| formula | space group | case | measured | method | remark | result |
|---|---|---|---|---|---|---|
| SnSiO4 | P2221 | - | - | HSE12 | - | calculated band gap 5.34 eV |
| NiTeSe4 | P-1 | on the lattice of PtTeSe4 | - | PBEsol+DMFT | - | largest lasting moment of a d shell in the paramagnet 0.166 μB; largest instantaneous moment of a d shell 1.112 μB; mass enhancement of the quasiparticles 1.129 |
| In5NP4 | No. 160 | +3% uniaxial deformation along [0001] | - | HISS | - | energy relative to the unstrained cell 9.684 meV/atom; uniaxial stress, positive in tension 4.598 GPa |
| Ba2GeO4 | No. 70 | - | Ba2GeO4 (orthorhombic, Pnma): refractive index = 1.83 (at 589 nm, least principal value) | r2SCAN meta-GGA | - | lowest optical phonon at the zone centre (negative if imaginary) 40.67 cm⁻¹; mean electronic relative permittivity 3.241; long-wavelength refractive index (mean over directions) 1.800 |
| Ca2O5Zn3 | No. 166 | - | - | DFT (PBEsol) | - | elastic constant C33 246.6 GPa; elastic constant C44 53.26 GPa; Poisson's ratio (Hill average) 0.352; longitudinal speed of sound in a polycrystal 6.396 km/s; transverse speed of sound in a polycrystal 3.057 km/s; elastic Debye temperature 458.6 K |
| AlInMg6 | No. 123 | - | - | r2SCAN meta-GGA | - | volume 21.4 Å³ per atom |
| CdMgTe4Zn2 | No. 115 | - | - | PET-OMat-S (machine-learned potential) | - | bulk modulus 38 GPa |
| IrSeSi | No. 14 | at the lattice parameters of IrSiTe | - | r2SCAN meta-GGA | - | mean distance to the nearest neighbour 2.457 Å; mean distance from the Se site to its 4 nearest neighbours 2.666 Å |
| AlAs4Ga2In | No. 111 | - | - | HSE06 hybrid DFT | - | density 4.975 g/cm³; mean distance to the nearest neighbour 2.490 Å; lattice constant a 5.783 Å; lattice constant c 5.798 Å; mean distance from the As site to its 4 nearest neighbours 2.508 Å |
| Ag2HgSiTe4 | No. 121 | - | - | PET-OMat-S+D3(BJ) (machine-learned potential) | - | shear modulus (Hill average) 12.66 GPa; Young's modulus (Hill average) 34.74 GPa; elastic constant C11 56.40 GPa; elastic constant C12 40.18 GPa; elastic constant C13 39.34 GPa; elastic constant C33 55.42 GPa |
| CuF6LiSr | No. 149 | +2.25% uniaxial deformation along [1-100] | - | DFT (PBEsol) | - | largest spin moment on one atom 1.128 μB; energy relative to the unstrained cell 1.073 meV/atom; uniaxial stress, positive in tension 1.164 GPa |
| BaCu2MgSi2 | No. 164 | - | - | r2SCAN+SOC | - | energy of formation -0.29 eV per atom |
| Li2MgCdSb2 | P-4m2 | - | - | DFT (PBEsol) | - | bulk modulus 41 GPa |
| MnS2Sc2Se2 | No. 1 | - | - | vdW-DF-cx+U | - | net moment 0.71 μB per atom |
| FLuS | No. 129 | - | a = 3.694, c = 6.808 Å (293 K, powder X-ray diffraction); FLuS (hexagonal β, P63/mmc): density = 6.73 g/cm³ (X-ray density) | HSE06 hybrid DFT | - | lattice constant a 3.699 Å; lattice constant c 6.776 Å; density 8.096 g/cm³; mean distance to the nearest neighbour 2.527 Å; mean distance from Lu to its 4 nearest neighbours 2.413 Å |
| Ag2GaLa2Si | No. 156 | - | - | PET-OMat-S (machine-learned potential) | - | energy of formation -0.50 eV per atom |
| CuRh | No. 129 | - | - | MN12-SX | - | calculated band gap 0.00 eV |
| rock salt CZr | No. 225 | (110) biaxial strain, ε = -1.5% | - | HSE06 hybrid DFT | - | lowest optical phonon at the zone centre (negative if imaginary) 401.0 cm⁻¹ |
| PrPt5 | Cmmm | - | PrPt5 (P6/mmm): volume = 18.10 Å³/atom (diffraction) | DFT (PBEsol) | - | volume 17.9 Å³ per atom |
| RbNa2TaSe4 | I-42m | - | - | vdW-DF3-opt2 | doubtful: it includes the strain energy of another functional's geometry | energy of formation -1.06 eV per atom |
| Zr4P2Se3S | Pm | -0.75% uniaxial strain along [100] | - | DFT-LDA | doubtful | density of states within about 0.2 eV of the Fermi level 0.371 states/eV per atom |
| LaSc2In3 | P4/mmm | - | - | optB88-vdW | - | density of states within about 0.2 eV of the Fermi level 0.638 states/eV per atom |
| 8H-SZn | - | (11-20) biaxial strain, ε = +0.8% | unstrained SZn (8H, P63mc): band gap = 3.83 eV | DD-RSH-CAM | - | calculated smallest direct gap 3.971 eV |
| GeInSbSe | No. 156 | at the lattice parameters of GeGaSbSe | - | DFT-LDA | doubtful: it relaxed to a cell whose proportions differ from the given one's by over 8% | calculated band gap 0.00 eV |
| P-AlCTi3 | - | (001) biaxial strain, ε = -1.2% | - | mBEEF | - | density of states within about 0.2 eV of the Fermi level 0.558 states/eV per atom; energy relative to the unstrained cell 5.327 meV/atom; mean in-plane stress, positive in tension -4.804 GPa |
| TiSiC2 | P-4m2 | +0.8% uniaxial strain along [100] | - | HSE06 hybrid DFT | - | calculated smallest direct gap 1.678 eV |
| SeTe2 | No. 186 | - | - | BEEF-vdW | without LO-TO splitting | top optical phonon 189 cm⁻¹ |
| Ag2Ca3Ga | No. 65 | - | - | HSE06 hybrid DFT | - | energy of formation -0.31 eV per atom |
| CaMgIn | P4/nmm | at 2 GPa | - | r2SCAN meta-GGA | - | volume 26.5 Å³ per atom |
| CO2 | No. 136 | at p = 4 GPa | CO2 (Pa-3) at ambient pressure: volume = 14.82 Å³/atom (150 K, diffraction) | DFT-LDA | - | volume 10.4 Å³ per atom |
| FLiO3S | No. 12 | - | - | CHGNet 0.3.0+D3(BJ) (machine-learned potential) | - | lowest optical phonon at the zone centre (negative if imaginary) 42.75 cm⁻¹ |
| CdMgZn2Zr2 | No. 74 | - | - | r2SCAN+SOC | - | energy of formation -0.14 eV per atom |